Pb2YSbO6 (space group C2) by r2SCAN meta-GGA -> V/N 14.6 Å3/atom; vs expt.: Pb2YSbO6 (C2/c): volume = 14.33 Å³/atom (300 K, diffraction)
cesium thorium antimonide Cs2ThSb2 (space group Ibam, orthorhombic) by r²SCAN+rVV10 -> heat of formation -0.67 eV atom⁻¹
B2 TiFe, (211) face, without spin polarization by r2SCAN meta-GGA -> γ_surf 3.19 J/m^2
zirconium nickel silicide ZrNiSi2 (space group P4/nmm, tetragonal) by r2SCAN meta-GGA -> V/N 15.2 Å3/atom
C5H6O2N2 (space group Ibam, orthorhombic) by r²SCAN+rVV10 -> V/N 8.6 Å3/atom; vs expt.: volume = 8.98 Å³/atom (123 K, diffraction)
Mn2Si (space group C2/m) by r2SCAN meta-GGA -> incompressibility 133 GPa
Ag3SF (space group P1, triclinic) by HSE06 hybrid DFT -> calculated direct gap E_g^dir 1.07 eV
cobalt oxide Co6O7 (space group C2/m, monoclinic) by r²SCAN+U+rVV10 -> V/N 10.2 Å3/atom